## CoPtNi₂Si₄ (space group Pm, #6), +2% [001] uniaxial strain
r2SCAN meta-GGA results
length of lattice vector a: 5.181 Å
b-axis length: 3.326 Å
cell length c: 5.901 Å
D_calc: 7.899 g/cm3
mean distance to the closest neighbouring atom: 2.300 Å
shortest bond length from Ni to its first coordination sphere: 2.244 Å

## Zn₆S₂SeTe₃ (space group Cm, #8)
SevenNet-0 (machine-learned potential) results
incompressibility: 51 GPa

## Cs2SiF6 (space group Fm-3m), at 5 GPa
HSE06@PBE results
calculated electronic band gap: 10.25 eV

## Al4Se3S (space group P3m1)
r2SCAN+D3(BJ)-ATM results
average volume per atom: 24.3 A^3/atom

## Ta₂VC₃ (space group Immm, #71), (100) in-plane biaxial strain of -0.75%
PET-OMat-S (machine-learned potential) results
E_strained − E_unstrained: 2.211 meV atom⁻¹
average in-plane normal stress (+ tensile, − compressive): -4.540 GPa

## AuNi₃ (space group R3̄m, #166)
GGA-PBE results
remark: doubtful: it includes the strain energy of another functional's geometry
E_form: 0.18 eV/atom

## NaLaSn₂S₆ (space group P4/mmm, #123)
PET-OMat-S (machine-learned potential) results
G_VRH: 16.61 GPa
Young's modulus E in the Hill approximation: 45.12 GPa
elastic constant C11: 70.02 GPa
elastic constant C12: 55.13 GPa
elastic constant C13: 32.40 GPa
elastic constant C33: 98.64 GPa

## ordered In₀.₅Ga₀.₅N (space group P3m1, #156)
BLYP results
incompressibility: 119 GPa

## SrCaSn₂O₆ (space group P4/mmm, #123)
r2SCAN meta-GGA results
average volume per atom: 13.2 A^3/atom

## TaGaSi (space group P3212)
PET-OMat-S (machine-learned potential) results
G_VRH: 87.33 GPa
Young's modulus E in the Hill approximation: 218.8 GPa
elastic constant C11: 261.4 GPa
elastic constant C12: 53.94 GPa
elastic constant C13: 92.13 GPa
elastic constant C33: 355.5 GPa

## GaSc₃O₆ (space group R3̄, #148)
SevenNet-l3i5 (machine-learned potential) results
average volume per atom: 12.0 A^3/atom

## Pb₂HfTiO₆ (space group P4mm, #99)
GGA-PBE results
remark: doubtful: it includes the strain energy of another functional's geometry
E_form: -2.48 eV/atom

## rock-salt GaN
GGA-PBE results
average volume per atom: 9.9 A^3/atom
lab value: GaN (P63mc): volume 11.52 Å³/atom (diffraction)

## NbSi₃C₂Ge₂ (space group P3m1, #156)
GGA-PBEsol results
D_calc: 5.069 g/cm3
mean distance to the closest neighbouring atom: 2.115 Å
length of lattice vector a: 3.084 Å
cell length c: 13.78 Å
average of the 10 shortest interatomic distances from the Nb site: 2.910 Å

## C5SnN8 (space group I-4), at 6 GPa
PBE0@PBE results
calculated electronic band gap: 2.92 eV

## CdCl2-type NiCl2 (space group R-3m)
PET-OMat-S+D3(BJ) (machine-learned potential) results
lowest Γ-point phonon frequency excluding acoustic modes (imaginary reported as negative): 169.3 1/cm